Simulation summary

Ba1 Cr1 O6 Sn1 Sr1 (space group F4̄3m), +3% (001) biaxial strain, out-of-plane dimension fixed / r2SCAN / density of states within about 0.2 eV of the Fermi level 0.433 states/eV per atom / spin polarisation near the Fermi level 99.97 % / largest spin moment on one atom 2.159 μB / energy relative to the unstrained cell 23.50 meV/atom / mean in-plane stress, positive in tension 9.682 GPa
molybdenum mononitride (MoN) (space group P6₃/mmc), +2.4% strain along the [11̄00] axis, no transverse cell relaxation / PBEsol / density of states within about 0.2 eV of the Fermi level 0.395 states/eV per atom / energy relative to the unstrained cell 10.90 meV/atom / uniaxial stress, positive in tension 14.44 GPa
hexagonal hafnium diboride / r2SCAN-L / density of states within about 0.2 eV of the Fermi level 0.104 states/eV per atom
Ag1 Hf1 Mg1 Y1 (space group P4mm) / r2SCAN / density of states within about 0.2 eV of the Fermi level 1.061 states/eV per atom / mean Fermi velocity 2.790 10⁵ m/s
N1 O3 Sc4 (space group Pm3̄m) / GAM / density of states within about 0.2 eV of the Fermi level 0.371 states/eV per atom / shear modulus (Hill average) 111.7 GPa / Young's modulus (Hill average) 275.1 GPa / elastic constant C11 341.9 GPa / elastic constant C12 85.41 GPa / elastic constant C44 101.8 GPa
Ag5 Cu3 (space group P2/m) / LDA / density of states within about 0.2 eV of the Fermi level 0.311 states/eV per atom
Ni3O4 (space group Cmmm), +1.5% biaxial strain in the (001) plane / PBEsol / density of states within about 0.2 eV of the Fermi level 0.681 states/eV per atom / energy relative to the unstrained cell 2.680 meV/atom / mean in-plane stress, positive in tension 3.411 GPa
ZrNiGa (space group P-62m), on the lattice of TiNiGa / optB88-vdW / density of states within about 0.2 eV of the Fermi level 0.538 states/eV per atom
Nb1 Pt2 Se3 Te3 (space group Cm), pressure: 4 GPa / LDA (remark: doubtful: the average over energy may be far from the value at the Fermi level itself, and can even change the other way) / density of states within about 0.2 eV of the Fermi level 0.514 states/eV per atom
C2 In1 Si1 Zr4 (space group P6̄m2) / MS2 / density of states within about 0.2 eV of the Fermi level 0.362 states/eV per atom
Al2 Ba1 O6 Sn1 (space group P4/mmm), pressure: 12 GPa / BLYP / density of states within about 0.2 eV of the Fermi level 0.165 states/eV per atom
white tin (elemental tin), +2.4% strain along the [001] axis, no transverse cell relaxation / PBEsol / density of states within about 0.2 eV of the Fermi level 0.480 states/eV per atom / mean Fermi velocity 12.41 10⁵ m/s / uniaxial stress, positive in tension 1.969 GPa
Ge1 Ir3 (space group Pm3̄m), same cell size and shape as Ni₃Ge / HISS / density of states within about 0.2 eV of the Fermi level 0.632 states/eV per atom / mean Fermi velocity 3.456 10⁵ m/s / shear modulus (Hill average) 298.0 GPa / Young's modulus (Hill average) 813.0 GPa / elastic constant C11 1190 GPa / elastic constant C12 901.6 GPa
Al4 Cu5 Pt1 (space group P3m1), -3.6% biaxial strain parallel to (0001) / BLYP (remark: doubtful) / density of states within about 0.2 eV of the Fermi level 0.300 states/eV per atom
Au1 Ni2 Zn1 (space group P4/mmm), pressure: 5 GPa / MVS / density of states within about 0.2 eV of the Fermi level 0.809 states/eV per atom / mean Fermi velocity 2.999 10⁵ m/s / spin polarisation near the Fermi level -72.68 % / largest spin moment on one atom 0.339 μB
Pt2CoAl3 (space group P4/mmm) / PBEsol / density of states within about 0.2 eV of the Fermi level 0.538 states/eV per atom / shear modulus (Hill average) 66.74 GPa / Young's modulus (Hill average) 180.3 GPa / elastic constant C11 276.2 GPa / elastic constant C12 149.1 GPa / elastic constant C13 180.8 GPa
Ag2 Ca1 Ga4 Y1 (space group Amm2), -4.5% strain along the [100] axis, no transverse cell relaxation / r2SCAN / density of states within about 0.2 eV of the Fermi level 0.263 states/eV per atom / energy relative to the unstrained cell 18.33 meV/atom / uniaxial stress, positive in tension -6.711 GPa
YTiZrIr2 (space group I-4m2) / LAK / density of states within about 0.2 eV of the Fermi level 0.814 states/eV per atom
AgTlO2 (space group R-3m), +1.2% biaxial strain in the (11-20) plane / LDA / density of states within about 0.2 eV of the Fermi level 0.244 states/eV per atom / mean Fermi velocity 2.343 10⁵ m/s / energy relative to the unstrained cell 2.662 meV/atom / mean in-plane stress, positive in tension 2.244 GPa
TiNi3Si2 (space group P-6m2) / PBEsol / density of states within about 0.2 eV of the Fermi level 0.771 states/eV per atom / spin polarisation near the Fermi level 4.80 % / largest spin moment on one atom 0.164 μB
Pt2 Se3 Te3 W1 (space group Cm), pressure: 4 GPa / optB88-vdW / density of states within about 0.2 eV of the Fermi level 0.619 states/eV per atom
Mo1 Nb6 Pd1 (space group Cmmm), pressure: 12 GPa / HSE06 / density of states within about 0.2 eV of the Fermi level 0.526 states/eV per atom
Al2 Ca1 Cu2 Mg1 (space group P3̄m1) / HSE06 / density of states within about 0.2 eV of the Fermi level 0.306 states/eV per atom
L10 CoPt, +1.12% shear deformation between [100] and [001] / SOGGA / density of states within about 0.2 eV of the Fermi level 1.083 states/eV per atom / mean Fermi velocity 3.890 10⁵ m/s / spin polarisation near the Fermi level -60.83 % / largest spin moment on one atom 1.799 μB / energy relative to the unstrained cell 0.797 meV/atom / shear stress 1.800 GPa; vs experiment: CoPt (P4/mmm): ordered moment 1.7 μB (for Co, on a powder)
Hf3FeIr2 (space group P4/mmm) / SOGGA (remark: doubtful) / density of states within about 0.2 eV of the Fermi level 0.702 states/eV per atom
Co1 Ni4 Pt3 (space group Imm2), +2% (100) biaxial strain, out-of-plane dimension fixed / r2SCAN / density of states within about 0.2 eV of the Fermi level 0.918 states/eV per atom / spin polarisation near the Fermi level -71.84 % / largest spin moment on one atom 2.223 μB / energy relative to the unstrained cell 15.30 meV/atom / mean in-plane stress, positive in tension 9.206 GPa
Ir5 Ni1 (space group Amm2) / BLYP / density of states within about 0.2 eV of the Fermi level 1.363 states/eV per atom
Ba1 Nd1 Pt4 (space group F4̄3m) / optPBE-vdW / density of states within about 0.2 eV of the Fermi level 1.632 states/eV per atom / spin polarisation near the Fermi level 55.80 % / largest spin moment on one atom 3.210 μB
Ru2 Ta1 Zr1 (space group P4/mmm), +2.4% strain along the [100] axis, no transverse cell relaxation / PBEsol / density of states within about 0.2 eV of the Fermi level 0.923 states/eV per atom / mean Fermi velocity 3.096 10⁵ m/s / energy relative to the unstrained cell 10.06 meV/atom / uniaxial stress, positive in tension 7.858 GPa
Al1 Nb1 Pd2 (space group P4/mmm) / LDA (VWN)+SOC / density of states within about 0.2 eV of the Fermi level 0.616 states/eV per atom / mean Fermi velocity 4.720 10⁵ m/s
Cu1 Ga1 Mg6 (space group Amm2), +1.5% shear deformation between [100] and [010] / r2SCAN (remark: doubtful: the k-mesh, or the interpolation on it, may be too coarse) / density of states within about 0.2 eV of the Fermi level 0.266 states/eV per atom
Co2 In1 Nb2 (space group P4/mbm) / GAM / density of states within about 0.2 eV of the Fermi level 0.782 states/eV per atom